Simulation summary

Formula & Space group & Case & Functional & Remark & Result & lab value \\
\hline
Ca2AgGa & Fm-3m & - & PBEsol & - & electron-phonon-coupling-weighted log-average phonon energy 8.6 meV; London magnetic penetration depth of the defect-free crystal 43 nm; intrinsic coherence length ξ$_0$ 1927 nm; λ$_{ep}$⟨(ħω)²⟩ 65 meV² & - \\
As1 Br2 Hf1 N1 & #11 & - & r2SCAN+D4 & - & lowest zone-center optical phonon frequency -37 cm⁻¹; frequency of the highest optical mode at the Γ point (LO–TO splitting included) 672 cm⁻¹ & - \\
Sb2 Sr1 Zn1 & #129 & - & PBEsol & - & volumetric mass density 6.18 g cm⁻³; DOS at the Fermi level 0.15 per eV per atom & - \\
Br4 Cs2 S1 & #123 & gap: HSE06, wavelength: 589, thickness: 500 & r2SCAN with spin-orbit coupling, by independent particles and with the shift to HSE06's gap, at long wavelengths & - & independent-particle refractive index with SOC in the long-wavelength limit 1.94; static birefringence Δn (IPA, with SOC) 0.479 & - \\
F3 Sb1 & #62 & - & r2SCAN+D3 & - & theoretical band-gap energy 5.49 eV & F3 Sb1 (Ama2): optical gap 4.3 eV (UV-vis-NIR absorption edge) \\
KGaSbH & Pmn21 & temperature: 300, bands: hse06, carriers: electrons, doping: 19 & AMSET (r2SCAN's bands fitted to HSE06's, with spin-orbit coupling) & - & μ$_n$ at 300 K from AMSET 145 cm2/V·s; AMSET-calculated n-type mobility at 300 K along the axis with the second-highest mobility 38 cm2/V·s; relative contribution of polar optical phonons to electron scattering in the pure crystal at 300 K 87 %; intrinsic electron–polar-phonon scattering rate at 300 K 39.8 per ps; AMSET carrier mobility at an n-type doping level of 10¹⁹ cm⁻³ and T = 300 K 135 cm2/V·s; electrical conductivity σ calculated with AMSET for 10¹⁹ cm⁻³ electron doping at 300 K 216 S/cm & - \\
Cl1 F3 Ge2 & #20 & - & HSE06 & - & theoretical band-gap energy 4.53 eV & - \\
H1 I1 S1 Sn1 & #12 & - & optB86b-vdW & - & magnetization M 0.00 μB per atom & - \\
A15 V$_3$Si & #223 & - & r²SCAN & the magnetic order is undecided & maximum on-site magnetic moment 0.18 μ_B; saturation magnetization 0.17 T; absolute value of the spin polarization at E$_F$ 32 %; magnetic energy difference ΔE = E$_{other}$ − E$_{FM}$ (lowest-energy other order) 4 meV per magnetic atom & - \\
Li4SrSb2 & P63/mmc & - & r²SCAN & - & ΔE$_f$ -0.89 eV per atom & - \\
Cs1 H3 K2 Pd1 & #123 & - & r²SCAN & - & highest zone-centre vibrational wavenumber excluding the longitudinal-optical (LO) shift 1746 cm⁻¹; wavenumber of the most intense infrared absorption band 822 cm⁻¹; fraction of the total IR intensity in the strongest line 32 %; integrated intensity of the strongest infrared band 1638 km/mol per formula unit; volume-normalised total infrared band strength 31.70 km/mol per Å³ & - \\
geikielite (MgTiO$_3$) & - & - & a calculation of effective masses (r2SCAN on HSE06's structure, without spin-orbit coupling) & - & m$_h$* along the lightest direction 3.443 m_0; hole effective mass in the heaviest direction 5.258 m_0; energy separation to the next band at the valence band maximum 0.28 eV & - \\
Pb1 Pd1 Rb1 & #11 & - & phonons alone in r2SCAN, at 300 K & - & electron MFP at 300 K from r²SCAN 7.4 nm & - \\
Pt1 S1 Si1 & #198 & temperature: 300 & Boltzmann equation in PET-MAD, on a structure that the potential relaxed and DFT didn't & - & directionally averaged lattice contribution to the thermal conductivity at 300 K (MLFF + BTE) 41.82 W/m·K; lattice contribution to the thermal conductivity at 300 K, maximum over all directions (Boltzmann transport, machine-learnt potential) 41.82 W/m·K; lowest directional lattice thermal conductivity at 300 K from the Boltzmann transport equation with a machine-learning interatomic potential 41.82 W/m·K; ratio of largest to smallest principal lattice thermal conductivity at 300 K from the phonon Boltzmann equation with a machine-learnt potential 1.00; direction-averaged LTC in the isotopically pure limit at 300 K (MLP-based phonon BTE) 42.96 W/m·K; mean relative phonon linewidth at 300 K (BTE, machine-learning potential) 0.3 % & - \\
Tl2ZnSe2S2 & C2 & - & r2SCAN, averaged at 300 K & - & average hole effective mass 0.31 m_0 & - \\
Cr1 Nb4 Te4 & #87 & - & r²SCAN & - & cell volume per atom 23.2 Å^3/atom & - \\
Cl4 Zr1 & #14 & - & r2SCAN+D4 & without LO-TO splitting & highest optical phonon frequency at Γ 387 cm⁻¹ & - \\
S1 Se1 Zr1 & #164 & temperature: 300 & Boltzmann equation in r2SCAN+rVV10 & - & directionally averaged lattice thermal conductivity κ$_L$ at 300 K from the r2SCAN phonon BTE 8.89 W/m·K; worst-direction phonon thermal conductivity k$_{ph}$ at 300 K (Boltzmann transport, r2SCAN) 1.51 W/m·K; ratio of the largest to the smallest principal lattice thermal conductivity at 300 K in r2SCAN with van der Waals interactions 8.3; average frequency-normalised phonon broadening at 300 K from r2SCAN including dispersion interactions 3.2 %; wave-like tunneling fraction of the lattice thermal conductivity at 300 K from the Boltzmann transport equation with r2SCAN 1 % & - \\
H1 N1 Ra1 Sr1 & #166 & - & r2SCAN+rVV10 & - & ΔE$_f$ -0.67 eV per atom & - \\
F2 K1 O1 Sc1 & #123 & - & r²SCAN & - & ΔE$_f$ -3.55 eV per atom & - \\
alpha-RuP4 & P21/c & - & PET-OMAD, quasi-harmonic to first order (on a structure that the potential relaxed and DFT didn't) & - & average linear thermal expansion coefficient at 300 K (machine-learning potential) 5.9 10⁻⁶/K; mean α$_L$ (ML potential, 300–1000 K) 6.9 10⁻⁶/K; thermodynamic Grüneisen parameter at 300 K computed with a machine-learned interatomic potential 1.18 & - \\
Ag1 Ga1 S1 Se1 & #25 & - & HSE06 & - & theoretical minimum vertical gap between the valence and conduction bands 1.09 eV; volumetric mass density 5.14 g cm⁻³; energy relative to competing phases 40 meV/atom & Ag1 Ga1 S1 Se1 (alloy, I-42d): band gap 2.33 eV (nanostructure, UV-vis absorption edge extrapolation) \\
Cs3 Ga1 O4 Zn1 & #19 & - & r²SCAN & - & ΔE$_f$ -1.72 eV per atom & - \\
wurtzite CoO & P63mc & - & r2SCAN+U & - & cell volume per atom 11.9 Å^3/atom & CoO (Fm-3m): volume 9.65 Å³/atom (diffraction) \\
NbNiP2 & P63/mmc & - & r²SCAN & - & volumetric mass density 6.11 g cm⁻³; cohesive energy of the solid 4.79 eV per atom; DOS at the Fermi level 0.922 per eV per atom & NbNiP2 (orthorhombic, Pnma): density 6.25 g/cm³ (directly measured density) \\
Cu1 Se1 Te1 & #31 & - & PBEsol & - & electron-phonon-coupling-weighted log-average phonon energy 9.1 meV; London magnetic penetration depth of the defect-free crystal 55 nm; intrinsic coherence length ξ$_0$ 324 nm; spread of SC gap Δ(k) over the FS 52 %; λ$_{ep}$⟨(ħω)²⟩ 81 meV² & - \\
Cu1 La2 Si3 & #187 & - & r²SCAN & - & magnetization M 0.00 μB per atom & - \\
La5Sc3O12 & P-1 & - & r²SCAN & - & ion-clamped dielectric constant 4.54; lowest zone-center optical phonon frequency 63 cm⁻¹; frequency of the highest optical mode at the Γ point (LO–TO splitting included) 641 cm⁻¹; mean polar phonon frequency 94 cm⁻¹ & - \\
PbMgF6 & R-3 & - & r²SCAN & - & ΔE$_f$ -2.76 eV per atom & - \\
millerite (NiS) & #160 & - & r²SCAN & - & maximum on-site magnetic moment 0.57 μ_B; saturation magnetization 0.00 T; absolute value of the spin polarization at E$_F$ 0.0 %; magnetic energy difference ΔE = E$_{other}$ − E$_{FM}$ (lowest-energy other order) -4.7 meV per magnetic atom & NiS (B8, P63/mmc): ordered moment 1.5 μB (for Ni, 0 K) \\
Cu1 Dy1 O8 W2 & #2 & - & r²SCAN & - & cell volume per atom 12.8 Å^3/atom & - \\
Ba1 In2 Mg3 & #191 & - & r²SCAN & - & ΔE$_f$ -0.28 eV per atom & - \\